Simulation summary

formula	space group	case	experimental value	method	remark	result
Sr3PbTi2O9	P-3m1	-	-	optB86b-vdW	doubtful: it includes the strain energy of another functional's geometry	ΔEf -2.86 eV atom⁻¹
1T-RhTe2	P-3m1	+1.2% biaxial strain in the (0001) plane	-	r2SCAN+rVV10	-	electronic density of states near the Fermi level (within about 0.2 eV) 0.531 states/eV per atom; mean Fermi velocity ⟨vF⟩ 6.333 10⁵ m/s; total energy per atom referenced to zero strain 2.856 meV atom⁻¹; mean in-plane stress (negative in compression) 1.514 GPa
PtRh2Al3	Cmmm, orthorhombic	-	-	PET-OMAD-S (machine-learned potential)	-	V/N 13.5 Å³ per atom
germanium dioxide	C222_1, orthorhombic	-2% (001) biaxial strain	unstrained GeO2 (rutile, P42/mnm): band gap 4.68 eV	HSE06@PBE	-	calculated smallest direct gap 5.445 eV
NiSi2	Fm-3m	+3.6% uniaxial strain along [001], other dimensions held	-	GGA-PBEsol	-	mean NN distance 2.362 Å; distance from silicon to the closest atom in its first coordination shell 2.362 Å; largest Si–ligand distance in the first coordination shell 2.362 Å
AgAl5Se8	F-43m	-3% biaxial strain in the (001) plane	-	GGA-PBE	-	V/N 24.1 Å³ per atom
TiVGe4	F222, orthorhombic	-	-	revPBE	-	ΔEf -0.22 eV atom⁻¹
ordered Ge0.125Si0.875	P-43m, cubic	-	-	PBEsol0	-	calculated Eg 1.54 eV
vacancy-ordered double perovskite Cs2PbCl6	Fm-3m	-	volume 31.39 Å³/atom (diffraction)	GGA-PBE	-	V/N 35.3 Å³ per atom
1T-nickel ditelluride	P-3m1, trigonal	-	-	PBE+D3(BJ)	-	frequency of the lowest Γ-point optical mode (negative values denote imaginary frequencies) 87.50 cm⁻¹
zinc-blende titanium nitride	-	-	TiN (Fm-3m): formation enthalpy -334 kJ/mol	SCAN	-	ΔEf -1.64 eV atom⁻¹
Ba6GeN2Te	P-6m2, hexagonal	+0.5% (0001) biaxial strain	-	PET-MAD-S 1.6 (machine-learned potential)	-	V/N 32.8 Å³ per atom
Ba2TiTaO6	P4/mmm, tetragonal	-	-	MACE-MPA-0 (machine-learned potential)	without LO-TO splitting	top zone-centre optical mode 485 cm⁻¹
zirconium silicate	F-43m, cubic	-	ZrSiO4 (I41/amd): shear modulus 109.3 GPa (single crystal, 295 K, Voigt-Reuss-Hill average of measured adiabatic elastic constants); ZrSiO4 (phase not stated): Poisson's ratio 0.25 (298 K); ZrSiO4 (zircon, I41/amd): Young's modulus 207 GPa (ceramic, 5-15% porosity)	MACE-MPA-0+D3(BJ) (machine-learned potential)	-	polycrystalline shear modulus in the Voigt-Reuss-Hill approximation 14.62 GPa; polycrystalline Young's modulus (Hill) 41.81 GPa; elastic constant C11 112.8 GPa; elastic constant C12 93.36 GPa; elastic constant C44 19.24 GPa; polycrystalline Poisson's ratio ν (Hill average) 0.430
ordered Ta0.5Nb0.5O2	-	two-dimensional crystal	-	GGA-PBEsol	-	electron work function 6.92 eV
silicon carbide	Pmm2, orthorhombic	+4.5% (100) biaxial strain	unstrained SiC (phase not stated): density 3.2 g/cm³ (fibre)	GGA-PBEsol	-	a 2.719 Å; lattice parameter b 10.44 Å; c-axis length 4.723 Å; density 2.979 g/cm3; mean NN distance 1.809 Å; distance from silicon to the closest atom in its first coordination shell 1.832 Å
Mn8CN	Fm-3m	-	-	GGA-PBE	doubtful	V/N 10.6 Å³ per atom
lithium nitrate	R-3c, rhombohedral	-	-	SevenNet-0 (machine-learned potential)	-	polycrystalline shear modulus in the Voigt-Reuss-Hill approximation 21.89 GPa; polycrystalline Young's modulus (Hill) 55.42 GPa; polycrystalline Poisson's ratio ν (Hill average) 0.266; polycrystalline longitudinal elastic wave velocity vl 5.495 km/s; vt (polycrystal) 3.102 km/s; Debye temperature from elastic constants 475.7 K
alpha-aluminum hydride	-	-	-	GGA-PBE	-	electron band mass 0.30 m_e
gallium bismuthide	P4/nmm, tetragonal	-	-	PBE+D3(BJ)	-	largest normal-mode wavenumber at the simulation cell's Brillouin-zone center 153.2 cm⁻¹
Cd3Zn3S4Se2	P3m1, trigonal	-	-	PET-MAD-S 1.6 (machine-learned potential)	-	polycrystalline shear modulus in the Voigt-Reuss-Hill approximation 20.97 GPa; polycrystalline Young's modulus (Hill) 56.43 GPa; elastic constant C11 86.98 GPa; elastic constant C12 46.53 GPa; elastic constant C13 42.62 GPa; elastic constant C33 112.8 GPa
2H-tungsten ditelluride	-	+1.5% (0001) biaxial strain	-	GGA-PBE	-	directionally averaged hole effective mass (harmonic mean) 1.135 m_e
ordered Ge0.75Sn0.25	P-3m1, trigonal	-	-	GFN1-xTB (tight binding)	without LO-TO splitting	top zone-centre optical mode 236 cm⁻¹
ordered Ba0.5Sr0.5Au5	P6/mmm, hexagonal	ε_[0001] = +1.6%, uniaxial	-	DFT-LDA	-	electronic density of states near the Fermi level (within about 0.4 eV) 0.348 states/eV per atom